{"compound": "Re2ScO6", "space_group": "P21/c, No. 14", "method": "r²SCAN, for its lowest face", "surface energy [J/m²]": 1.49, "work function [eV]": 5.47}
{"compound": "6H-perovskite Ir2CoBa3O9", "method": "r²SCAN, for its lowest face", "surface energy [J/m²]": 0.79, "work function [eV]": 3.41}
{"compound": "AuSbTe", "space_group": "C2/c, No. 15", "method": "r²SCAN+rVV10, for its lowest face", "surface energy [J/m²]": 0.40, "E_vac − E_VBM for this surface [eV]": 4.88}
{"compound": "ScTaGe", "space_group": "P4/nmm", "method": "r²SCAN+rVV10, for its lowest face", "surface energy [J/m²]": 1.31, "work function [eV]": 2.69}
{"compound": "Ru2TaSc", "space_group": "Fm-3m, No. 225", "method": "r²SCAN, for its lowest face", "surface energy [J/m²]": 2.55, "work function [eV]": 4.27}
{"compound": "Zr3Bi", "space_group": "I-4", "method": "r²SCAN, for its lowest face", "surface energy [J/m²]": 1.22, "work function [eV]": 3.45}
{"compound": "AuCaGe", "space_group": "Pnma, No. 62", "method": "r²SCAN, for its lowest face", "surface energy [J/m²]": 0.77, "work function [eV]": 2.95}
{"compound": "Y2C electride", "space_group": "R-3m, No. 166", "method": "r²SCAN+D4, for its lowest face", "surface energy [J/m²]": 0.93, "work function [eV]": 3.55, "measured": "work function = 2.9 eV (polycrystal, photoelectron spectroscopy)"}
{"compound": "ZrY4N5", "space_group": "C2/m, No. 12", "method": "r²SCAN, for its lowest face", "surface energy [J/m²]": 1.21, "work function [eV]": 1.86}
{"compound": "CuPdZr", "space_group": "I4mm, No. 107", "method": "r²SCAN, for its lowest face", "surface energy [J/m²]": 1.57, "work function [eV]": 4.18}
{"compound": "Sc5Ge2Sb2", "space_group": "Cmce, No. 64", "method": "r²SCAN, for its lowest face", "surface energy [J/m²]": 0.72, "work function [eV]": 4.55}
{"compound": "GaV4C3", "space_group": "P63/mmc, No. 194", "method": "r²SCAN, for its lowest face", "surface energy [J/m²]": 2.02, "work function [eV]": 4.23}